DFT results

TiNiAl4 in Amm2
functional: r2SCAN+rVV10
near-Fermi-level density of states (DOS, window half-width ≈ 0.2 eV): 0.496 states/eV per atom

NaNCO in R3m, #160
functional: DFT (PBE)
mean atomic volume: 14.9 A^3/atom
experiment: volume = 13.93 Å³/atom (diffraction)

wurtzite AlN in P6_3mc, #186
functional: HSEsol
calculated E_g^dir: 5.364 eV
experiment: band gap = 6.2 eV (wurtzite, 300 K, direct)

PtTiSi in F-43m, #216
functional: optB88-vdW
average Fermi velocity: 1.879 10⁵ m/s
largest local magnetic moment (spin contribution): 0.193 Bohr magnetons

InAl7N8 in P3m1
functional: DFT (PBE)
density ρ: 3.834 g/cm³
average nearest-neighbour interatomic distance: 1.916 Å
lattice parameter along the a axis: 3.177 Å
cell parameter along the c axis: 20.60 Å
mean In-site bond distance (CN = 4): 2.108 Å

CoRu3Ge2Si2 in Pm, #6
functional: DFT (PBEsol)
mean atomic volume: 13.5 A^3/atom

Sr2YSbO6 in I4/m, #87
functional: DFT (PBE)
electron effective mass: 0.41 m_0

In4Te2SeS in P3m1, #156, biaxially strained by -1.5% in the (0001) plane
functional: vdW-DF-C09
calculated E_g^dir: 0.362 eV

Ba2NiMoO6 in Fm-3m, #225, at the lattice parameters of Sr2NiMoO6
functional: DFT (PBE)
largest local magnetic moment (spin contribution): 1.591 Bohr magnetons
experiment: Ba2NiMoO6 (Fm-3m): ordered moment = 2.04 μB (for Ni, by neutron diffraction, on a powder)

Al5InN6 in P31m, #157
functional: optB88-vdW
remark: doubtful: it includes the strain energy of another functional's geometry
E_form: -1.40 eV per atom

CsNS in Amm2
functional: HSE03
calculated energy gap: 0.00 eV

GaAl2N3 in P6_3mc, #186
functional: DFT-LDA
E_form: -1.43 eV per atom

TaZrSi2O8 in Amm2, #38, at 1.5 GPa
functional: DFT (PBEsol)
remark: doubtful
near-Fermi-level density of states (DOS, window half-width ≈ 0.4 eV): 0.286 states/eV per atom

Rb3NbO8 in I-42m, #121, at the lattice parameters of K3NbO8
functional: PBE0@PBE
calculated energy gap: 5.96 eV

WAs2 in I4/mmm
functional: PBE+D3(BJ)
near-Fermi-level density of states (DOS, window half-width ≈ 0.2 eV): 0.629 states/eV per atom
average Fermi velocity: 5.828 10⁵ m/s

monoclinic AlNbO4, under uniaxial strain of +2.4% in the [100] direction, other dimensions fixed
functional: revPBE
strain energy: 5.476 meV atom⁻¹
uniaxial stress (+ tensile, − compressive): 5.777 GPa

H4MgCdO4, freestanding sheet
functional: HSE06@PBE
calculated energy gap: 4.18 eV

BiSbTe3 in Immm, #71
functional: DFT (PBE)
lattice parameter along the a axis: 4.480 Å
unit-cell edge length b: 6.432 Å
cell parameter along the c axis: 23.19 Å
density ρ: 7.092 g/cm³
average nearest-neighbour interatomic distance: 3.122 Å

Ba2GaNbO6 in Pmm2, #25
functional: DFT (PBE)
calculated E_g^dir: 1.613 eV

Na3AgO in Pm-3m, -0.8% biaxial strain in the (001) plane
functional: DFT (PBEsol)
density ρ: 3.322 g/cm³
average nearest-neighbour interatomic distance: 2.478 Å
minimum first-shell distance around O: 2.283 Å
maximum first-shell bond length around oxygen: 2.311 Å
lattice strain perpendicular to the (001) planes: 0.429 %

Ag5CuSn2 in Pm, #6
functional: DFT (PBEsol)
calculated energy gap: 0.00 eV

Y3ScCu4 in Im-3m, #229
functional: DFT (PBEsol)
near-Fermi-level density of states (DOS, window half-width ≈ 0.2 eV): 0.642 states/eV per atom

Ga2PAs in P-4m2, #115
functional: DFT (PBE)
bulk modulus K: 69 GPa

SiGe in Pmma, #51, -0.8% strain applied along the [001] axis
functional: Tersoff (force field)
remark: without LO-TO splitting
highest optical phonon frequency at Γ: 514 cm-1
experiment: Si0.5Ge0.5 (diamond-type random alloy, Fd-3m): highest zone-centre phonon = 490 cm⁻¹ (film, 300 K, Raman scattering)